{"compound": "WMoRu6", "space_group": "P-6m2", "method": "PET-OMat-S (machine-learned potential)", "bulk modulus B [GPa]": 257}
{"compound": "BeZn2", "space_group": "Amm2, orthorhombic", "method": "MACE-MPA-0 (machine-learned potential)", "bulk modulus B [GPa]": 87}
{"compound": "ordered Rb0.5K0.5CdF3", "space_group": "Fm-3m, cubic", "method": "DFT (PBE)", "bulk modulus B [GPa]": 55}
{"compound": "NiCd3", "space_group": "Pm-3m, cubic", "system": "in the PdCd3 lattice", "method": "PET-OMat-S (machine-learned potential)", "bulk modulus B [GPa]": 59}
{"compound": "ordered In0.5Ga0.5As", "space_group": "P3m1, trigonal", "system": "in the InGaSb2 lattice", "method": "DFT (PBE)", "bulk modulus B [GPa]": 14}
{"compound": "Janus SnSSe", "method": "r²SCAN+D3(BJ)", "bulk modulus B [GPa]": 34}
{"compound": "WC-type niobium mononitride", "method": "SevenNet-0 (machine-learned potential)", "bulk modulus B [GPa]": 316, "measured": "NbN (hexagonal epsilon-NbN, P63/mmc): bulk modulus 360 GPa (powder, synchrotron XRD in diamond-anvil cell)"}
{"compound": "HfSiO4 (hafnium orthosilicate)", "space_group": "F-43m, cubic", "method": "SevenNet-0 (machine-learned potential)", "bulk modulus B [GPa]": 116}
{"compound": "Mg3SSeTe", "space_group": "P3m1", "method": "SevenNet-0 (machine-learned potential)", "bulk modulus B [GPa]": 44}
{"compound": "In2B3N5", "space_group": "C2, monoclinic", "method": "PET-MAD-S 1.6 (machine-learned potential)", "bulk modulus B [GPa]": 206}
{"compound": "ordered In0.5Ga0.5S", "space_group": "P4/mmm, tetragonal", "method": "PET-OMAD-S (machine-learned potential)", "bulk modulus B [GPa]": 67}
{"compound": "ScCu2GaO4", "space_group": "P-3m1, trigonal", "method": "DFT (PBEsol)", "bulk modulus B [GPa]": 154}
{"compound": "PdNi5", "space_group": "P-6m2", "method": "EAM (force field)", "bulk modulus B [GPa]": 150}
{"compound": "cubic cesium manganese trifluoride", "method": "DFT (PBE)", "remark": "not the ground state", "bulk modulus B [GPa]": 59}
{"compound": "fluorite-type MgF2", "space_group": "Fm-3m", "method": "RPBE", "bulk modulus B [GPa]": 95, "measured": "MgF2 (rutile, P42/mnm): bulk modulus 99.57 GPa (polycrystal, 298 K, isothermal, ultrasonic pulse)"}
{"compound": "ordered HgS0.5Se0.5", "space_group": "P-4m2, tetragonal", "method": "SevenNet-0 (machine-learned potential)", "bulk modulus B [GPa]": 44}
{"compound": "nitratine (sodium nitrate)", "space_group": "R-3c, rhombohedral", "method": "MACE-MPA-0 (machine-learned potential)", "bulk modulus B [GPa]": 25, "measured": "bulk modulus 26.2 GPa"}
{"compound": "Ca3ZnO4", "space_group": "Pm-3m, cubic", "method": "MACE-MPA-0+D3(BJ) (machine-learned potential)", "bulk modulus B [GPa]": 124}
{"compound": "AgTl4", "space_group": "Im-3m", "system": "at 2 GPa", "method": "MACE-MPA-0 (machine-learned potential)", "bulk modulus B [GPa]": 33}
{"compound": "MoN (molybdenum mononitride)", "space_group": "P63/mmc, hexagonal", "method": "PET-OMat-S (machine-learned potential)", "bulk modulus B [GPa]": 356, "measured": "MoN (P63mc): bulk modulus 345 GPa (powder, synchrotron X-ray diffraction in a diamond anvil cell)"}
{"compound": "Co3IrSi4", "space_group": "R3, rhombohedral", "method": "DFT (PBEsol)", "bulk modulus B [GPa]": 247}
{"compound": "NiAg", "space_group": "P4/mmm", "method": "SevenNet-0 (machine-learned potential)", "bulk modulus B [GPa]": 129}
{"compound": "Co3PtGeSi3", "space_group": "R3", "method": "SevenNet-l3i5 (machine-learned potential)", "bulk modulus B [GPa]": 207}
{"compound": "In3Al3AsSb5", "space_group": "Pmm2, orthorhombic", "method": "MACE-MPA-0+D3(BJ) (machine-learned potential)", "bulk modulus B [GPa]": 54}
{"compound": "Ag3Hg3Sn2", "space_group": "Pmm2", "method": "PET-OMAD-S (machine-learned potential)", "bulk modulus B [GPa]": 65}
{"compound": "wurtzite indium(III) antimonide", "space_group": "P63mc, hexagonal", "method": "PBE+D3(BJ)", "bulk modulus B [GPa]": 41, "measured": "InSb (zincblende, F-43m): bulk modulus 47 GPa"}
{"compound": "full-Heusler TaRu2Al", "method": "DFT (PBE)", "bulk modulus B [GPa]": 243}
{"compound": "B2 HfRu", "space_group": "Pm-3m, cubic", "method": "DFT (r2SCAN)", "bulk modulus B [GPa]": 212}
{"compound": "HgNO3 (mercurous nitrate)", "space_group": "R3m, rhombohedral", "method": "DFT (PBEsol)", "bulk modulus B [GPa]": 29}
{"compound": "Ga2AlB2N5", "space_group": "Imm2", "method": "rVV10", "bulk modulus B [GPa]": 224}
{"compound": "ordered AlSe0.5S0.5", "space_group": "Cm, monoclinic", "method": "PET-OMat-S+D3(BJ) (machine-learned potential)", "bulk modulus B [GPa]": 31}
{"compound": "ordered Sc0.8In0.2N", "space_group": "Immm, orthorhombic", "method": "DFT (PBEsol)", "bulk modulus B [GPa]": 206}